Calculated properties

GGA-PBEsol predicts that AsP [R3m] has an E_form of 0.03 eV/atom.
PBE+D3(BJ) gives VHfTaSe6 [R3] an E_form of -0.91 eV/atom.
PBE+D3(BJ) gives RbBr [Pm-3m] (remark: doubtful: it includes the strain energy of another functional's geometry) an E_form of -1.97 eV/atom. In experiments on RbBr (Fm-3m), the formation enthalpy is -389.2 kJ/mol (298 K, thermochemical table).
PET-OMat-S (machine-learned potential) gives a two-dimensional (2D) nanosheet of ordered Sn0.75Ge0.25Te0.25S0.75Se an E_form of -0.26 eV/atom.
PW91 predicts that a F substitutional on N (F_N) (next to 1 Nb and 5 Zr) in Zr3NbN4 [Cmmm] (substituted fraction x = 1/16) (remark: doubtful: it includes the strain energy of another functional's geometry) has a substitution energy of 0.54 eV.
MACE-MPA-0 (machine-learned potential) predicts that Al4As3PO16 [I-4] has a bulk modulus K of 23 GPa.
GGA-PBE predicts that ordered Ge0.875Si0.125 [P3m1] has a lattice parameter a of 4.045 Å and a c-axis lattice parameter of 13.24 Å.
HSE06@PBE predicts that YAl3N4 [C2/m] has a calculated smallest direct gap of 3.488 eV.